| Crystal | Symmetry | Method | Formation energy [eV/atom] | measured |
|---|---|---|---|---|
| ZrCuCsS$_{3}$ | No. 63 | revTPSS | -1.32 | - |
| Ce15B8N25 | R-3c | PBE+D3 | -1.46 | - |
| Heusler MnRu$_{2}$Si | No. 225 | SCAN | -0.60 | - |
| ilmenite-type TiCoO$_{3}$ | - | r2SCAN+U | -2.51 | formation enthalpy = -1207.5 kJ/mol (trigonal, 298 K) |
| chalcopyrite GaCuSe$_{2}$ | No. 122 | PBE+D3 | -0.43 | formation enthalpy = -316.6 kJ/mol |
| bixbyite-type Tm$_{2}$S$_{3}$ | - | OFR2 | -2.23 | - |
| Ti$_{5}$Sr$_{2}$Ba$_{3}$O$_{15}$ | No. 12 | PBEsol | -3.24 | - |
| hexagonal Laves phase Al$_{2}$Zr | - | vdW-DF2 | -0.52 | formation enthalpy = -147 kJ/mol (298.15 K, value recommended from a review of earlier thermodynamic measurements) |
| orthorhombic CdCu$_{2}$GeS$_{4}$ | - | r2SCANh | -0.56 | - |
| TaCl$_{3}$ | No. 12 | vdW-DF-cx | -1.34 | TaCl3 (phase not stated): formation enthalpy = -130.5 kcal/mol (298 K) |
| Mn3Sn | P63/mmc | HSEsol | -0.07 | - |
| HgSO4 | Pmn21 | PBE0 | -1.08 | formation enthalpy = -166.6 kcal/mol (291 K) |